| Crystal | Space group | Case | Theory | Remark | Result | expt. |
|---|---|---|---|---|---|---|
| trigonal Mo2V2S7Te | P3m1, trigonal | neutral vacant Mo site (6-fold site), simulation box of 36 atoms | HSE06+D3(BJ) | - | density of states within about 0.4 eV of the Fermi level 0.177 states/eV per atom; spin polarisation near the Fermi level 16.81 %; net spin moment of the cell 6.04 μB; largest spin moment on one atom 1.146 μB | - |
| cubic spinel MgV2O4 | - | - | GGA-PBEsol | not the ground state | density of states within about 0.4 eV of the Fermi level 0.647 states/eV per atom; spin polarisation near the Fermi level 72.88 %; largest spin moment on one atom 1.503 μB | ordered moment = 0.47 μB (for V, the component along c, at a low temperature, by neutron diffraction, on a single crystal) |
| hexagonal YbCuSb | P63/mmc, hexagonal | - | r²SCAN | doubtful: the average over energy may be far from the value at the Fermi level itself, and can even change the other way | density of states within about 0.4 eV of the Fermi level 4.267 states/eV per atom | - |
| orthorhombic Zr3AlO | Cmcm, orthorhombic | neutral vacant Zr site (15-fold site), simulation box of 30 atoms | EV93 | - | density of states within about 0.4 eV of the Fermi level 0.654 states/eV per atom | - |
| tetragonal SrMgPd5P2 | P4/mmm, tetragonal | neutral Mg self-interstitial, simulation box of 36 atoms | r²SCAN | - | density of states within about 0.4 eV of the Fermi level 0.278 states/eV per atom | - |
| orthorhombic Fr2CrSe2 | Ibam, orthorhombic | Bi substituting for Cr, 1/6 substitution | GGA-PBEsol | - | density of states within about 0.4 eV of the Fermi level 0.417 states/eV per atom; net spin moment of the cell 21 μB; largest spin moment on one atom 3.686 μB | - |
| tetragonal Pt3Al | P4/mbm, tetragonal | Bi substituting for Pt (site 3 of 3), 1/24 substitution | GGA-PBEsol | - | density of states within about 0.4 eV of the Fermi level 0.427 states/eV per atom | - |
| tetragonal Co4InSe8 | I-4m2, tetragonal | S substituting for Se (3-fold site), 1/16 substitution | r²SCAN | - | density of states within about 0.4 eV of the Fermi level 0.555 states/eV per atom | - |
| tetragonal InGa3 | P4mm, tetragonal | Mg substituting for In, 1/8 substitution | HSE | doubtful | density of states within about 0.4 eV of the Fermi level 0.355 states/eV per atom | - |
| HfNb2WN2 | P4mm | S substituting for N (next to 4 Hf, 1 Nb and 1 W), 1 in 8 | r²SCAN | - | density of states within about 0.4 eV of the Fermi level 0.628 states/eV per atom | - |
| PtAl4Si | P4/mmm | Bi substituting for Si, 1 in 4 | WC | - | density of states within about 0.4 eV of the Fermi level 0.313 states/eV per atom | - |
| monoclinic LiMg3Rh4Zn4 | Cm, monoclinic | - | r²SCAN | - | density of states within about 0.4 eV of the Fermi level 0.311 states/eV per atom; energy of mixing from MgRhZn and LiRhZn in the Amm2 structure 12.48 meV/atom | - |